Calculated properties

Within r²SCAN, Al1 Pt2 in #51 (a > c > b) is found to have a unit cell dimension a of 16.366 Å, a lattice parameter b of 3.925 Å and a unit cell dimension c of 5.463 Å. When it is measured, a = 16.297, b = 3.921, c = 5.439 Å (on the paper's own axes).

Within harmonic transition-state theory on rev-vdW-DF2, acac* + HCOOH* → Hacac* + HCOO* on Ir(211) (Hacac: acetylacetone (enol), acac: acetylacetonate) (remark: this method missed its lab check on barriers; the saddle is mainly another motion than the bond's breaking) is found to have a log10 of the forward rate coefficient in s⁻¹ per surface site at 200 °C, for unit coverages of the reactants of 8.0, a log10 of the forward rate coefficient in s⁻¹ per surface site at 300 °C, for unit coverages of the reactants of 8.7, a log10 of the forward rate coefficient in s⁻¹ per surface site at 400 °C, for unit coverages of the reactants of 9.2 and a 300 °C reverse rate constant per site at unit coverages, log10(k/s⁻¹) of 4.7.

Within PBEsol, the face-centred cubic Cu(001) / O / face-centred cubic Cu(001) stack with O at 3.5 × 10¹⁴ cm⁻² (bottom-to-top order, close-packed directions parallel) (remark: the same calculation in r2SCAN missed its lab check; an idealized interface) is found to have a work of separation for the easiest cleavage plane of 2.66 J/m².

Within PBEsol on HSE06 geometries, F on O's site next to interstitial H in HfZrO4 in Pc (polar orthorhombic phase, Hf and Zr in alternate (001) planes, charge +1, spin 1/2, on the O site with 1 Hf and 2 Zr at a mean 2.11 Å, about C1 symmetry, nucleus: O with 2 Hf at 2.14 to 2.18 Å and 2 Zr at 2.14 to 2.18 Å, 2.18 Å from the atom with the most spin) (remark: this charge is never the stable one) is found to have a ¹⁷O isotropic hyperfine coupling constant of -0.70 MHz, an anisotropic ¹⁷O hyperfine coupling constant b (A∥ = a + 2b) of -5.93 MHz, an e²qQ/h for ¹⁷O of -0.79 MHz and a Voronoi spin population of the atom of 0.075 electrons.

Within a mean-field microkinetic model on rev-vdW-DF2 (worse than guessing on published processes), thermal ALD of Al3Ti on Al-terminated Al3Ti(110) from Ti(N(CH3)2)4, then Al(CH3CH(CH2)CH3)3 (doses: 10 Pa for 2 s then 100 Pa for 10 s, with 5 s purges) (remark: this model missed its lab check; the model has no sink for the precursor's carbon, so any that stays limits growth; saturation is unsure, as dense layers rebuild the surface; no growth of Al3Ti, with solid AlN favoured; that may be false, as this functional puts deposition too far uphill; the co-reactant alone keeps depositing its own metal; not yet steady) is found to have a net Al deposition per ALD cycle at 100 °C of 0.27 atoms/nm² and a net Ti deposition per ALD cycle at 100 °C of 0.00 atoms/nm².

the gas-phase dissociative ionization e⁻ + SiF2Br2 → SiFBr2⁺ + F + 2 e⁻ was studied in B2GP-PLYP-D3(BJ)//ωB97X-D3(BJ) (remark: not checked against measurements), where its minimum energy thermochemically required for the reaction at 0 K equals 14.43 eV.

Within r²SCAN+rVV10, a single cobalt adatom on a bare TiN(100) surface (remark: this method missed its lab check on barriers; functionals disagree on its spin) is found to have an adatom migration barrier for hopping in the most favourable direction of 0.233 eV.

a neutral Se atom interacting with a neutral Au atom in vacuum (pair energy minus the sum of the isolated-atom energies, lowest state found) was studied in scalar-relativistic ωB97M-V (remark: not checked against measurements), where its pair potential V(r) at r = 0.35 Å equals 9201.7 eV, its pair potential V(r) at r = 0.4 Å equals 6334.2 eV, its pair potential V(r) at r = 0.45 Å equals 4471.7 eV, its pair potential V(r) at r = 0.5 Å equals 3186.9 eV, its pair potential V(r) at r = 0.6 Å equals 1678.8 eV and its pair potential V(r) at r = 0.7 Å equals 955.6 eV.